First-principles data

At the DFT (PBEsol) level, C5Sn3 (space group R3m) shows a volume per atom of 13.7 Å^3/atom.
According to HSE06+D3, hafnium disulphide (space group R-3m) (+0.5% [0001] uniaxial strain) has a volume per atom of 23.3 Å^3/atom.
According to DFT-LDA, WTi2Si2 (space group P4/mbm) has a volume per atom of 14.1 Å^3/atom.
At the rigid-ion Morse (force field) level, akimotoite (magnesium metasilicate) (-1.5% [1-100] uniaxial strain) shows a volume per atom of 9.2 Å^3/atom. When unstrained MgSiO3 (R-3) is measured, the volume is 8.75 Å³/atom (diffraction).
At the r2SCAN meta-GGA level, ordered ZnS0.4Se0.6 (space group Imm2) (-2.4% [010] uniaxial strain) shows a volume per atom of 21.2 Å^3/atom.
According to r2SCAN meta-GGA, NbRb3Se4 (space group I-43m) has a volume per atom of 36.3 Å^3/atom.
At the HSE06 hybrid DFT level, Ru3As10P2 (space group P-1) shows a volume per atom of 18.2 Å^3/atom.
According to r2SCAN meta-GGA, TiCu4Te4 (space group I-42m) has a volume per atom of 23.8 Å^3/atom.
At the HSE06 hybrid DFT level, In3NAs2 (space group P3m1) ((10-10) biaxial strain, ε = +1%) shows a volume per atom of 24.0 Å^3/atom.
According to PET-OMat-S (machine-learned potential), Cr3W5 (space group Im-3m) has a volume per atom of 14.5 Å^3/atom.
At the r2SCAN meta-GGA level, ZrNiF6 (space group R-3) shows a volume per atom of 15.9 Å^3/atom.
At the BEEF-vdW level, ordered In0.5Al0.5Ge (space group P4/mmm) shows a volume per atom of 21.9 Å^3/atom.
According to GAM, In4NSb2As (space group Pm) has a volume per atom of 30.1 Å^3/atom.
According to MACE-MPA-0 (machine-learned potential), In4SnO8 (space group C2/m) has a volume per atom of 15.0 Å^3/atom.
At the DFT (PBEsol) level, ordered GaAs0.875Sb0.125 (space group P-4m2) shows a volume per atom of 23.3 Å^3/atom.
At the mBEEF level, lead monoxide (space group I4/m) shows a volume per atom of 25.0 Å^3/atom. Measurements on PbO (P4/nmm) find a volume of 19.84 Å³/atom (diffraction).